bcc wolfram by DFT-PBE → volume 16.1 A^3/atom [experimental value: volume = 15.85 Å³/atom (298 K, diffraction)]
zinc-blende copper monochloride by DFT-PBE → volume 20.0 A^3/atom [experimental value: volume = 19.90 Å³/atom (diffraction)]